DFT results

Compound & Space group & Case & Method & Remark & Result & observed \\
\hline
Pt$_{2}$Ni & C2/m, #12 & - & SevenNet-0 (machine-learned potential) & - & volume 14.2 A^3/atom & - \\
In$_{2}$Ge & Fm-3m, #225 & - & PBEsol & - & frequency of the lowest Γ-point optical mode (negative values denote imaginary frequencies) 101.6 cm-1 & - \\
Zn$_{2}$LaBiO$_{6}$ & R-3, #148 & applied [11-20]–[1-100] shear of +3.6% & HSE06 & - & theoretical band-gap energy 3.40 eV & - \\
CrPt5 & P4/mmm & +1% biaxial strain in the (001) plane, other dimensions held & WC & - & theoretical band-gap energy 0.00 eV & - \\
Cs$_{4}$MgAs$_{2}$ & R-3m, #166 & - & SevenNet-0 (machine-learned potential) & - & formation energy per atom -0.39 eV atom⁻¹ & - \\
CuMn2NbO6 & R3 & - & CHGNet 0.3.0 (machine-learned potential) & without LO-TO splitting & highest Γ-point phonon frequency 612 cm-1 & - \\
LaPd$_{2}$Al$_{2}$ & P4/nmm, #129 & +1.5% equibiaxial strain in (001) & PET-OMAD-S (machine-learned potential) & without LO-TO splitting & highest Γ-point phonon frequency 295 cm-1 & - \\
Co$_{3}$Ga & Fm-3m, #225 & - & LAK & - & theoretical band-gap energy 0.00 eV & - \\
Cs$_{2}$K$_{2}$Zn$_{4}$Sb$_{3}$P & Cm, #8 & +1.6% [001] uniaxial strain & SevenNet-0+D3(BJ) (machine-learned potential) & - & strain energy 1.006 meV/atom; uniaxial stress σ (positive in tension) 0.668 GPa & - \\
CaYCu$_{4}$ & F-43m, #216 & - & PBEsol & without LO-TO splitting & highest Γ-point phonon frequency 215 cm-1 & - \\
Tl2PdF3Cl & Amm2 & - & TASK & - & theoretical band-gap energy 1.89 eV & - \\
Heusler MnCo2Si & Fm-3m & +1.6% biaxial strain in the (001) plane & PBEsol & - & volume 10.9 A^3/atom & unstrained MnCo2Si (Fm-3m): volume 11.09 Å³/atom (diffraction) \\
C$_{10}$H$_{6}$Tl$_{2}$F$_{4}$N$_{4}$ & C2/m, #12 & - & r2SCAN+D3(BJ) & - & cell length c 6.740 Å; ρ 3.480 g/cm^3; mean distance to the closest neighbouring atom 1.377 Å; β angle of the conventional unit cell 91.08 °; shortest N nearest-neighbour distance 1.332 Å; longest N–neighbour distance in the first coordination sphere 1.359 Å & - \\
Fe$_{6}$Al$_{2}$GaB$_{6}$ & C2/m, #12 & - & PBEsol & - & formation energy per atom -0.39 eV atom⁻¹ & - \\
C$_{4}$H$_{9}$N & P2$_{1}$/c, #14 & applied [100]–[010] shear of +6.75% & r2SCAN+D3(BJ) & doubtful: the cell may not be fully relaxed & conduction-band effective mass 1.28 m_e & - \\
Mo$_{3}$Mn$_{5}$ & P4/mmm, #123 & - & LDA & - & formation energy per atom 0.15 eV atom⁻¹ & - \\
IrCo$_{2}$PtSi$_{4}$ & Pmmm, #47 & - & r²SCAN & - & ρ 10.46 g/cm^3; mean distance to the closest neighbouring atom 2.522 Å; lattice parameter a 3.296 Å; lattice constant b 3.853 Å; cell length c 7.720 Å; ⟨d$_{NN}$⟩ (Pt site, 14-fold coordination) 2.706 Å & - \\
Rh5Ni & P-3m1 & - & SevenNet-l3i5 (machine-learned potential) & - & G$_{Hill}$ 92.85 GPa; isotropic Young's modulus in the Voigt–Reuss–Hill (VRH) scheme 248.2 GPa; elastic constant C$_{11}$ 401.6 GPa; elastic constant C$_{12}$ 185.4 GPa; elastic constant C$_{13}$ 168.8 GPa; elastic constant C$_{33}$ 431.7 GPa & - \\
Sn$_{3}$Si$_{3}$N$_{8}$ & C2, #5 & +0.5% [001] uniaxial strain & HSE06 & - & volume 12.0 A^3/atom & - \\
LaCrH6 & R-3m & - & r²SCAN & - & volume 9.6 A^3/atom & - \\
BTe$_{3}$O$_{3}$F$_{15}$ & P6$_{3}$/m, #176 & +3% (0001) biaxial strain, out-of-plane dimension fixed & HSE06+D3 & - & mean distance to the closest neighbouring atom 1.748 Å; shortest Te nearest-neighbour distance 1.831 Å; longest Te–neighbour distance in the first coordination sphere 1.880 Å & - \\
TaCo4Cu & F-43m & +4.5% biaxial strain in the (001) plane & r²SCAN & - & net magnetic moment μ 0.92 μB/atom & - \\
chalcopyrite ZnGeP$_{2}$ & - & +1% [110] uniaxial strain & HSE06 & - & volume 20.2 A^3/atom & unstrained ZnGeP2 (I-42d): volume 20.05 Å³/atom (diffraction) \\
Pt3Ni3Cd2 & Pmmm & spins ferromagnetic & HSE06 & - & theoretical band-gap energy 0.00 eV & - \\